Computed values

HSE06@PBE gives LiGaS2 in Pna21, orthorhombic a theoretical band gap of 4.07 eV. Experiment gives it a band gap of 4.15 eV.
GGA-PBE gives W4TiCN4 in P3m1, trigonal a formation energy of -0.37 eV per atom.
GGA-PBE predicts that Ta2O5 in Pmmn (-0.75% uniaxial strain along [010]) has a volume of 14.1 Å³ per atom. Measurements on unstrained Ta2O5 (Pmmm) find a volume of 12.73 Å³/atom (diffraction).
GGA-PBE gives TiW2Si2C5 in R3m, rhombohedral a density of 7.381 g/cm³, a mean distance to the nearest neighbour of 1.951 Å, a lattice constant a of 3.178 Å, a lattice constant c of 41.04 Å and a mean distance from the W site to its 4 nearest neighbours of 2.037 Å.
mBJ gives ordered YSc0.5In0.5N2 in I4/mmm, tetragonal (remark: doubtful) a hole mass (harmonic mean over directions) of 0.567 m_e.
PET-OMat-S (machine-learned potential) predicts that an isolated sheet of MoSSe (-3% biaxial strain in its plane) (remark: without LO-TO splitting) has a highest zone-center phonon frequency of 425 cm⁻¹.
PET-OMAD-S (machine-learned potential) gives ordered Sn0.25Si0.25Ge0.5 in R3m, rhombohedral (+3% biaxial strain in the (0001) plane) an energy relative to the unstrained cell of 15.96 meV/atom and a mean in-plane stress, positive in tension of 3.382 GPa.
optB86b-vdW predicts that NbV2MoSe6 in R3, rhombohedral has a net magnetic moment of 0.13 μB per atom.
PW91 gives MgBi2O5 in Cmcm, orthorhombic a formation energy of -1.31 eV per atom.
GGA-PBEsol predicts that VFe in Cmmm has a formation energy of -0.13 eV per atom.
HSE06@PBE predicts that ordered ZnS0.5Se0.5 in P-4m2, tetragonal (-1% biaxial strain in the (001) plane) has a theoretical smallest direct gap of 2.516 eV.
GGA-PBEsol gives stannite Cu2MnSnS4 in I-42m, tetragonal (+2% biaxial strain in the (110) plane) a lattice constant a of 5.426 Å, a lattice constant c of 10.90 Å, a density of 4.443 g/cm³, a mean distance to the nearest neighbour of 2.322 Å, a shortest distance from S to its first shell of neighbours of 2.288 Å and a longest distance from S to its first shell of neighbours of 2.473 Å. In experiments on unstrained Cu2MnSnS4 (I-42m), a = 5.518, c = 10.807 Å (polycrystal). In experiments on unstrained Cu2MnSnS4 (tetragonal, I-42m), the density is 4.38 g/cm³.
rev-vdW-DF2 gives CoBrI in R3m, rhombohedral a formation energy of -0.37 eV per atom.
GGA-PBE predicts that hcp Cu (at 6 GPa) has a volume of 11.5 Å³ per atom. Experimentally, Cu (Fm-3m) at ambient pressure has a volume of 11.79 Å³/atom (293 K, diffraction).
SevenNet-0 (machine-learned potential) gives La6HgInC2 in P4/mmm, tetragonal a bulk modulus of 59 GPa.
MACE-MPA-0 (machine-learned potential) gives high quartz (SiO2) (-1.5% biaxial strain in the (10-10) plane) an energy relative to the unstrained cell of 4.244 meV/atom and a mean in-plane stress, positive in tension of -3.241 GPa.
optB88-vdW predicts that Hg2PH in R3m (on the lattice of Hg2PF) has a density of states within about 0.2 eV of the Fermi level of 0.369 states/eV per atom and a mean Fermi velocity of 4.584 10⁵ m/s.
GGA-PBEsol gives AuInSn in Cm, monoclinic a formation energy of -0.21 eV per atom.
SCAN predicts that γ-CuI in F-43m, cubic has a volume of 27.4 Å³ per atom. As measured, it has a volume of 29.08 Å³/atom (diffraction).
GGA-PBEsol gives α-PbF2 (-1% biaxial strain in the (010) plane) a lowest optical phonon at the zone centre (negative if imaginary) of 21.82 cm⁻¹, a mean electronic relative permittivity of 3.736 and a long-wavelength refractive index (mean over directions) of 1.933. Experimentally, unstrained PbF2 (9-coordinated Pb, Pnma) has a refractive index of 1.847 (at 589 nm, mean over crystal directions if anisotropic). Experimentally, unstrained PbF2 (phase not stated) has an electronic permittivity of 3.08.
GGA-PBEsol gives In3As2P in P3m1 a volume of 27.3 Å³ per atom.
GGA-PBEsol predicts that monoclinic InGaO3 (+1.6% biaxial strain in the (001) plane) has a longest distance from In to its first shell of neighbours of 2.276 Å and a strain normal to the (001) plane of -1.060 %.
GGA-PBEsol gives cubic RbPbI3 a theoretical smallest direct gap of 1.192 eV.
GGA-PBEsol predicts that CuAgAl2Se4 in I-4, tetragonal (-2% biaxial strain in the (001) plane) has a volume of 22.4 Å³ per atom.
PET-OMAD-S (machine-learned potential) predicts that ordered Ge1.5Si1.5N4 in P-6, hexagonal has a volume of 11.4 Å³ per atom.
GGA-PBE gives ordered LaGa0.5Al0.5O3 in R-3, rhombohedral (remark: doubtful) a mean electron effective mass of 1.74 electron masses.
GGA-PBE predicts that rhombohedral BaTiO3 (+1.6% uniaxial strain along [0001], other dimensions held) (remark: doubtful) has a hole mass (harmonic mean over directions) of 1.953 m_e.
GGA-PBEsol gives an isolated sheet of WTe2 (+3% uniaxial strain in its plane, at right angles to a shortest lattice vector) a transverse strain in the plane of -1.539 %.
vdW-DF-cx gives ordered RuGe0.125Si0.875 in R3, rhombohedral (remark: doubtful: the gap is so narrow that the bands may be inverted) a hole mass (harmonic mean over directions) of 1.521 m_e.
GGA-PBE predicts that Heusler TiCo2Mn in Fm-3m has a net magnetic moment of 1.23 μB per atom.
PET-OMat-S (machine-learned potential) gives MgZnPI in P3m1 (+0.8% biaxial strain in the (0001) plane) an energy relative to the unstrained cell of 1.055 meV/atom and a mean in-plane stress, positive in tension of 0.702 GPa.
GGA-PBEsol predicts that Cu2HgTiS4 in I-42m, tetragonal has a formation energy of -0.61 eV per atom.